Calculated properties

## HfGeO4 (I41/a), +2.25% uniaxial strain along [110], other dimensions held
HSE06@PBE results
calculated lowest direct band-gap energy E_dir: 5.668 eV

## copper aluminate spinel
DFT-LDA results
remark: doubtful: it includes the strain energy of another functional's geometry
formation energy from the elements: -2.73 eV/atom
measured: formation enthalpy = -1824 kJ/mol (powder, DSC of the reaction with CO)

## HgTi2C2 (No. 99)
GGA-PBE results
lowest zone-center optical phonon frequency (negative if imaginary): 36.37 cm⁻¹

## TaScSr2O6 (No. 123)
optB88-vdW results
calculated band gap Eg: 1.32 eV

## ordered Sn0.2Ge0.8Te (No. 139)
GGA-PBE results
mean atomic volume: 28.4 Å³ per atom

## PdCoF4 (No. 65)
GGA-PBE results
formation energy from the elements: -1.40 eV/atom

## PbMgO2, two-dimensional structure, biaxial strain ε∥ = +1.5%
PET-OMAD-S (machine-learned potential) results
energy difference ΔE with respect to the unstrained lattice: 4.823 meV per atom
mean normal membrane stress (tension positive): 1.273 N/m

## ordered Zn0.5Cd0.5Ga2O4 (No. 216), 10 GPa
GFN1-xTB (tight binding) results
remark: doubtful: the cell isn't fully relaxed
mean atomic volume: 10.7 Å³ per atom